Computed values

When B1 barium oxide (pressure: 4 GPa) is calculated with DFT-PBEsol, the hole mass (harmonic mean over directions) is 0.913 m_e.

We ran AM05 on BaSrTi$_{2}$O$_{6}$ (BST50) (P4/mmm, no. 123) (ε_[001] = -0.8%, uniaxial) and found that its volume is 12.2 Å³ per atom.

When ordered In$_{0.5}$Ga$_{0.5}$P (P3m1, no. 156) (shear strain of +4.5% between the [11$\bar{2}$0] and [1$\bar{1}$00] directions) is calculated with DFT-PBEsol, the energy relative to the unstrained cell is 5.612 meV/atom and the shear stress is 1.762 GPa.

When ordered GaSe$_{0.5}$S$_{0.5}$ (P$\bar{6}$m2, no. 187) (ε_[11$\bar{2}$0] = -2.4%, uniaxial) is calculated with HSE06@PBE, the computed smallest direct gap is 1.999 eV.

We ran DFT-PBEsol on HfWN$_{2}$ (P$\bar{3}$m1, no. 164) ((10$\bar{1}$0) in-plane biaxial strain of -0.5%) and found that its density of states within about 0.2 eV of the Fermi level is 0.211 states/eV per atom, its mean Fermi velocity is 4.340 10⁵ m/s, its energy relative to the unstrained cell is 1.160 meV/atom and its mean in-plane stress, positive in tension is -3.372 GPa.

We ran MACE-MPA-0 (machine-learned potential) on Li2CoMn3O8 (R-3m) (+1% uniaxial strain along [11-20]) and found that its volume is 10.2 Å³ per atom.

We ran PET-OMat-S (machine-learned potential) on SrZrNi10 (P6/mmm) and found that its formation energy is -0.13 eV per atom.

We ran DFT-PBEsol on Cs$_{2}$NaFeF$_{6}$ (Fm$\bar{3}$m, no. 225) ((001) in-plane biaxial strain of -3%) and found that its computed band gap is 1.50 eV.

We ran DFT (LDA) on HfN (hafnium nitride) (P6$_{3}$/mmc, no. 194) ((0001) in-plane biaxial strain of -2%) and found that its computed band gap is 0.00 eV. When unstrained HfN (Fm-3m) is measured, the band gap is 0 eV (a metal, no gap).

When HP3-silicon disulfide is calculated with DFT-r2SCAN, the formation energy is -0.76 eV per atom. In experiments on SiS2 (Ibam), the formation enthalpy is -250 kJ/mol (298 K, thermochemical tables).

When ZnSn$_{3}$O$_{4}$ (P4mm, no. 99) is calculated with PBE+rVV10L (remark: doubtful: it includes the strain energy of another functional's geometry), the formation energy is -1.29 eV per atom.

We ran DFT-PBEsol on GeYSbS$_{4}$ (I$\bar{4}$m2, no. 119) (pressure: 1 GPa) and found that its volume is 22.1 Å³ per atom.

We ran DFT-PBE on InGa2AlSb2As2 (Cm) (at 1 GPa) and found that its computed band gap is 0.00 eV.

We ran DFT-PBEsol on S (sulfur) (P3$_{1}$21, no. 152) (remark: doubtful) and found that its lattice constant a is 4.436 Å.

We ran r2SCAN+rVV10 on wurtzite magnesium telluride (ε_[1$\bar{1}$00] = +3%, uniaxial) and found that its volume is 33.7 Å³ per atom. Experiment gives unstrained MgTe (P63mc) a volume of 32.42 Å³/atom (diffraction).

When RbGeBr$_{2}$I (P4/mmm, no. 123) is calculated with DFT-PBEsol, the volume is 34.8 Å³ per atom.

We ran DFT-PBE on InAlO$_{3}$ (Pm$\bar{3}$m, no. 221) and found that its Poisson's ratio (Hill average) is 0.302, its longitudinal speed of sound in a polycrystal is 6.849 km/s, its transverse speed of sound in a polycrystal is 3.645 km/s and its elastic Debye temperature is 557.8 K.

When Pb$_{2}$ZrTiO$_{6}$ (PZT 50/50) (Pmm2, no. 25) is calculated with DFT-PBEsol (remark: doubtful: the cell's symmetry or starting geometry may have kept it from a lower structure), the hole mass (harmonic mean over directions) is 0.516 m_e.

We ran rev-vdW-DF2 on TaSnPtS$_{6}$ (P3m1, no. 156) and found that its formation energy is -0.69 eV per atom.

We ran HSEsol on delafossite AgScO$_{2}$ and found that its computed smallest direct gap is 4.172 eV.

We ran MACE-MPA-0 (machine-learned potential) on Pt$_{3}$Ge$_{3}$BC (Amm2, no. 38) and found that its volume is 17.8 Å³ per atom.

When MgSnGe$_{2}$Sb$_{4}$ (Cm, no. 8) ([010] axis strained by +3%, remaining dimensions unchanged) is calculated with DFT-PBE, the density of states within about 0.2 eV of the Fermi level is 0.404 states/eV per atom and the uniaxial stress, positive in tension is 1.946 GPa.

We ran DFT (LDA) on a sheet of ordered Sn$_{0.5}$Ge$_{0.5}$Se and found that its electron affinity is 4.14 eV.

When CsAg$_{2}$In$_{2}$As$_{3}$ (P$\bar{4}$m2, no. 115) ((001) in-plane biaxial strain of -0.75%) is calculated with DFT-HSE06, the computed band gap is 0.00 eV.

When Pb$_{2}$HfTiO$_{6}$ (P4/mmm, no. 123) is calculated with DFT-PBE, the volume is 13.5 Å³ per atom.

We ran DFT-PBE on In5GaAs6 (Cm) (+3.6% biaxial strain in the (001) plane) and found that its energy relative to the unstrained cell is 22.71 meV/atom and its mean in-plane stress, positive in tension is 3.362 GPa.

We ran rVV10 on Lu2Ge2O5 (P-3m1) and found that its lattice constant a is 3.433 Å, its lattice constant c is 12.82 Å, its density is 7.302 g/cm³ and its mean distance to the nearest neighbour is 2.292 Å.

When 4H-germanium carbide ((0001) in-plane biaxial strain of -2%) is calculated with DFT (LDA), the volume is 11.0 Å³ per atom.

We ran DFT (LDA) on BiSbSe$_{2}$Te (R3m, no. 160) and found that its volume is 28.2 Å³ per atom.

When La$_{2}$FeAlO$_{6}$ (R$\bar{3}$, no. 148) ((0001) in-plane biaxial strain of +3%) is calculated with vdW-DF-cx, the largest spin moment on one atom is 3.787 μB.

When Hf2CSe2 (I4/mmm) is calculated with PBE+D3(BJ), the formation energy is -0.75 eV per atom.

We ran DFT-PBEsol on PbTi$_{2}$SnO$_{6}$ (P4mm, no. 99) ((110) in-plane biaxial strain of -1.5%) and found that its computed smallest direct gap is 1.989 eV.